First-principles data

Compound & Symmetry & System & Method & Volume [Å³/atom] & experimental value \\
\hline
ordered TlGaSe₁.₅S₀.₅ & Fmm2, No. 42 & - & DFT (PBEsol) & 24.7 & - \\
CdH₁₂TeO₉ & R3, No. 146 & P = 3 GPa & hybrid DFT (HSE06) & 9.0 & - \\
PdRuTi₆ & Pm-3, No. 200 & - & HSE12s & 15.6 & - \\
Be₄NaAs₃ & P4/mmm, No. 123 & - & DFT (PBEsol) & 16.2 & - \\
Al7Sb5As2 & R3m & - & DFT (r2SCAN) & 27.6 & - \\
Al & Im-3m & at 2.5 GPa & PET-OMat-S (machine-learned potential) & 16.5 & Al (Fm-3m) at ambient pressure: volume 16.60 Å³/atom (diffraction) \\
Cd3PbS4 & Pm-3m & - & MS1 & 22.2 & - \\
IrO2 & Pa-3 & at 10 GPa & MS-PBEl & 9.5 & IrO2 (P42/mnm) at ambient pressure: volume 10.68 Å³/atom (diffraction) \\
ScAg₂SbSe₄ & Cmme, No. 67 & - & DFT (r2SCAN) & 22.9 & - \\
Ni₃PtS₆ & R32, No. 155 & - & DFT (PBEsol) & 15.0 & - \\
BiLa₄Te₃ & Cmmm, No. 65 & - & hybrid DFT (HSE06) & 34.3 & - \\
Fe₄PtCo₄ & I4/mmm, No. 139 & - & DFT (PBEsol) & 11.4 & - \\
Y5FeAg4 & P4/mmm & - & DFT (PBEsol) & 22.1 & - \\
rocksalt gallium nitride & Fm-3m, No. 225 & - & hybrid DFT (HSE06) & 9.3 & GaN (P63mc): volume 11.52 Å³/atom (diffraction) \\
ordered Zn₀.₅Cd₀.₅SnO₃ & R3, No. 146 & - & DFT (r2SCAN) & 11.9 & - \\
AgNa₂PS₄ & I-4, No. 82 & - & PET-MAD-S 1.6 (machine-learned potential) & 22.1 & - \\
Ag₅Cu & Cmmm, No. 65 & - & PET-OMat-S (machine-learned potential) & 16.9 & - \\
ReTiV₂S₈ & Pmm2, No. 25 & ordering with Pmm2 symmetry, 57% of pairs unlike & r2SCAN+D3(BJ) & 17.6 & - \\
Ga₄Ca₂Sr & Immm, No. 71 & - & DFT (r2SCAN) & 26.3 & - \\
ordered InAs₀.₅Sb₀.₅ & Pmc2₁, No. 26 & - & DFT (r2SCAN) & 31.8 & - \\
Ga₃Rh₄Sc & Pmmm, No. 47 & - & DFT (r2SCAN) & 14.2 & - \\
AlZnNi₄Hf₂ & P-3m1, No. 164 & - & DFT (LDA) & 13.4 & - \\
Fr2TeCl6 & Fm-3m & - & DFT (r2SCAN) & 33.9 & - \\
TaAsP & P2/c, No. 13 & uniaxial strain ∥ [010]: +0.8% & r2SCAN-L & 17.2 & - \\
Ca2MgNi4In3 & P-4m2 & - & DFT (r2SCAN) & 19.8 & - \\
C₂H₁₂N₁₂O₄ & C2/c, No. 15 & P = 3 GPa & r2SCAN+D4 & 8.2 & C2H12N12O4 (C2/c) at ambient pressure: volume 9.21 Å³/atom (173 K, diffraction) \\
YMgNO & Pca2₁, No. 29 & - & DFT (PBEsol) & 12.6 & - \\
Ca2SOCl2 & C2 & - & DFT (LDA) & 20.8 & - \\
Ce3GeN & Pm-3m & - & DFT (PBEsol) & 21.2 & - \\
Co₃Sc₂Si & P6₃/mmc, No. 194 & - & SOGGA & 13.0 & volume 13.96 Å³/atom (diffraction) \\
AlB2-type NbB2 & P6/mmm & - & DFT (LDA) & 8.9 & - \\
Zr2CrWTa4C8 & P-1 & -1.5% biaxial strain in the (001) plane & hybrid DFT (HSE06) & 10.9 & - \\